DFT-PBEsol run on InAlO3 in #194, on the lattice of InGaO3 finished: ⟨dNN⟩ = 1.977 Å, mean Al-site bond distance (CN = 5) = 1.920 Å
HSE06+D3(BJ) run on Na3BiSe4 in #217 finished: calculated bandgap energy = 0.7 eV
GFN1-xTB (tight binding) run on TiO2-II, -1.5% biaxial strain in the (010) plane finished: cell volume per atom = 9 A^3/atom; vs expt.: unstrained TiO2 (P42/mnm): volume = 10.41 Å³/atom (diffraction)
GW (G0W0@PBE) run on NaYAsBr in #160, at 4 GPa finished: calculated bandgap energy = 2.6 eV
DFT (r2SCAN) run on LuAgSe2 in #19, +1.2% uniaxial strain along [100] finished: lattice parameter a = 4.196 Å, b lattice parameter = 6.790 Å, unit-cell edge length c = 13.53 Å, calculated density = 7.597 g/cm^3, ⟨dNN⟩ = 2.736 Å, shortest bond length from Se to its first coordination sphere = 2.708 Å; vs expt.: unstrained LuAgSe2 (orthorhombic, AgErSe2 type, P212121): density = 7.64 g/cm³ (X-ray density)
PBE+D3(BJ) run on Hf3NbS8 in P2/m, +3% uniaxial strain along [010], other dimensions held (remark: doubtful) finished: DOS within ~0.4 eV of EF = 0.260 states/eV per atom
PBE+D3(BJ) run on HfTaS3Se in #156, -2.25% uniaxial strain along [1-100], other dimensions held finished: calculated bandgap energy = 0.0 eV
rev-vdW-DF2 run on ordered ZnGe1.5Sn1.5O4 in #99 finished: harmonic mean of the directional hole effective masses = 1.852 m₀
optB88-vdW run on CoPtNi2Si4 in #6, +2% uniaxial strain along [001] finished: DOS within ~0.2 eV of EF = 0.282 states/eV per atom
DFT-PBE run on Pd4Ni3Ga7 in R3 finished: highest spin moment of any atom = 0.000 Bohr magnetons
DFT (LDA) run on ZnAl2SiO6 in #164, at 1.5 GPa finished: electron effective mass = 0.45 m₀
SCAN run on ZrPtGe2 in #31, +4.5% shear strain between [010] and [100] finished: DOS within ~0.2 eV of EF = 0.390 states/eV per atom, energy relative to the unstrained structure = 7.405 meV/atom, shear component of the stress tensor = 2.998 GPa